CoPdGe$_2$ (P2$_1$, No. 4) ((001) biaxial strain, ε = -1%) was studied in SevenNet-l3i5 (machine-learned potential), where its volume equals 14.5 Å³ per atom. Bi$_3$Te$_2$Se (P3m1, No. 156) (under biaxial strain of -2.4% in the (0001) plane, other dimensions fixed) was studied in LDA (remark: doubtful: the gap is so narrow that the bands may be crossed or inverted), where its calculated smallest direct gap equals 0.117 eV. Within PBE, zircon lutetium orthovanadate is found to have a volume of 13.2 Å³ per atom. Experimentally, LuVO4 (I41/amd) has a volume of 12.80 Å³/atom (298 K, diffraction). Within PET-OMat-S (machine-learned potential), FePt$_2$Pd (P4/mmm, No. 123) (remark: not the ground state) is found to have a bulk modulus of 183 GPa.